Calculated properties

Task: estimate the HSE06 result for ilmenite-type zinc tin trioxide (R-3).
Answer: theoretical band gap 3.36 eV
Measurements on ZnSnO3 (R-3) find an optical gap of 3.7 eV (at an unstated temperature, by optical absorption).

Q: What does rev-vdW-DF2 give for the Ba-Sn compound BaSn2 (P-3m1)?
A: The theoretical band gap is 0.00 eV.

Task: estimate the HSE06 result for Ba2ZnSe3 (barium zinc selenide) (Pnma).
Answer: theoretical band gap 2.62 eV

Task: estimate the an optimally tuned hybrid with spin-orbit coupling result for silver gallium ditelluride (I-42d).
Answer: theoretical band gap 1.16 eV
Experimentally, it has a band gap of 1.32 eV (chalcopyrite, 298 K, direct).

Q: What does r2SCAN give for TaSiAs (P4/nmm)?
A: The theoretical band gap is 0.00 eV.

Q: What does r²SCAN+rVV10 give for GaAl2P3 (gallium aluminum phosphide) (P3m1)?
A: The theoretical band gap is 1.82 eV.

Task: estimate the r2SCAN result for diarsenic pentasulfide (R3c).
Answer: theoretical band gap 2.15 eV
Measurements on As4S10 (amorphous) find an optical gap of 2.2 eV (optical absorption edge).

Task: estimate the r2SCAN result for titanium(III) nitride.
Answer: theoretical band gap 0.00 eV
Measurements on it find a band gap of 0 eV (rock-salt (B1), a metal, no gap).

Task: estimate the HSE06 result for Hg3SeF4 (Cc).
Answer: theoretical band gap 2.59 eV

Task: estimate the HSE06 result for RuSb4 (ruthenium antimonide) (C2/m).
Answer: theoretical band gap 0.00 eV

Q: What does r²SCANh give for BaGa2As2 (barium gallium arsenide) (P2/m)?
A: The theoretical band gap is 0.65 eV.

Task: estimate the HSE06 result for SrGe2O5 (C2/c).
Answer: theoretical band gap 4.85 eV

Task: estimate the HSE06 result for Ge5Te6 (C2/c).
Answer: theoretical band gap 0.35 eV

Q: What does DD-r²SCANH with spin-orbit coupling give for Hg2CdZnS4 (I-42m)?
A: The theoretical band gap is 1.53 eV.

Q: What does HSE06 give for La6UO12 (R-3)?
A: The theoretical band gap is 3.96 eV.

Task: estimate the G0W0 with spin-orbit coupling result for Ca5Ga2As6 (Pbam).
Answer: theoretical band gap 0.94 eV